{"compound": "LaYO3", "space_group": "P-3m1", "method": "mBJ", "remark": "doubtful", "CBM effective mass [m_e]": 2.97}
{"compound": "Cs2VPbBr6", "space_group": "Fm-3m", "method": "PET-OMat-S (machine-learned potential)", "compression modulus [GPa]": 23}
{"compound": "FeCl2", "space_group": "R-3m", "lab value": "saturation moment per atom 1.467 μB (single crystal, in a saturating field, 4.2 K, saturation magnetisation above the metamagnetic transition)", "method": "r²SCAN", "magnetic moment [μB/atom]": 1.33}
{"compound": "Pd2LaGe2", "space_group": "I4/mmm", "system": "P = 8 GPa", "method": "WC", "electronic density of states near the Fermi level (within about 0.2 eV) [states/eV per atom]": 0.532}